When GaS (gallium(II) sulfide) (space group R-3m) is calculated with rev-vdW-DF2, the computed band gap is 1.38 eV. As measured, GaS (3-layer polytype, R-3m) has a band gap of 2.55 eV (film, room-temperature photoluminescence).

When U2Fe3Al (space group P63/mmc) is calculated with GGA-PBEsol (remark: doubtful), the density is 13.08 g/cm³, the mean distance to the nearest neighbour is 2.522 Å, the lattice constant a is 5.022 Å, the lattice constant c is 7.793 Å and the mean distance from the Fe site to its 12 nearest neighbours is 2.681 Å.

When La2Ni4CuSi3 (space group P-4m2) (-1.5% (110) biaxial strain, out-of-plane dimension fixed) is calculated with GGA-PBEsol, the density of states within about 0.2 eV of the Fermi level is 0.680 states/eV per atom, the energy relative to the unstrained cell is 6.431 meV/atom and the mean in-plane stress, positive in tension is -4.559 GPa.

We ran optB88-vdW on TlNiInF6 (space group P312) (same cell size and shape as TlNiGaF6) and found that its net magnetic moment is 0.22 μB per atom.

When Fr4Mg2Se3S (space group Cm) is calculated with GGA-PBEsol, the hole mass (harmonic mean over directions) is 1.263 m_e.

When TiMn2 (space group Fd-3m) (++−− spin pattern) is calculated with GGA-PBEsol, the volume is 12.2 Å³ per atom. In the lab, TiMn2 (P63/mmc) shows a volume of 13.38 Å³/atom (diffraction).

We ran HSE06 hybrid DFT on Sr3V2O8 (space group R-3m) and found that its mean electron effective mass is 1.86 electron masses.

When Ti8MoWCo6 (space group I4/mmm) is calculated with r2SCAN meta-GGA (remark: doubtful: a missing or small moment may come from starting with too little spin, or none), the volume is 13.7 Å³ per atom.

When BaCuZn2 (space group Cmcm) is calculated with TM, the density of states within about 0.2 eV of the Fermi level is 0.505 states/eV per atom.

We ran G0W0+BSE on AlSiO3 (space group P-31m) (+1.5% biaxial strain in the (0001) plane, other dimensions held) and found that its binding energy of the lowest direct exciton is 0.814 eV, its energy of the lowest bright exciton is 7.126 eV and its refractive index at 589 nm with excitons is 1.735.

We ran vdW-DF-cx on Mg3Pd4Al2 (space group P-3m1) (same cell size and shape as Mg3Pd4Hg2) (remark: doubtful) and found that its density of states within about 0.2 eV of the Fermi level is 0.366 states/eV per atom.

When PtAgF6 (space group R-3) (under uniaxial strain of +1% in the [1-100] direction) is calculated with GGA-PBEsol, the density of states within about 0.2 eV of the Fermi level is 0.976 states/eV per atom, the energy relative to the unstrained cell is -0.151 meV/atom and the uniaxial stress, positive in tension is 0.192 GPa.

We ran MS0 on C26H16Se2 (space group P21/c) and found that its hole mass (harmonic mean over directions) is 2.495 m_e.

When BaAg2SnSSe3 (space group Cm) is calculated with r2SCAN meta-GGA, the computed band gap is 0.26 eV.

We ran AM05 on Hf3B2 (space group P4/mbm) (same cell size and shape as Ta3B2) and found that its density of states within about 0.2 eV of the Fermi level is 0.787 states/eV per atom.

We ran r2SCAN meta-GGA on Mg3ZnTi2Si2O12 (space group P1) (same cell size and shape as Mg3ZnGe2Si2O12) (remark: doubtful) and found that its mean electron effective mass is 3.74 electron masses.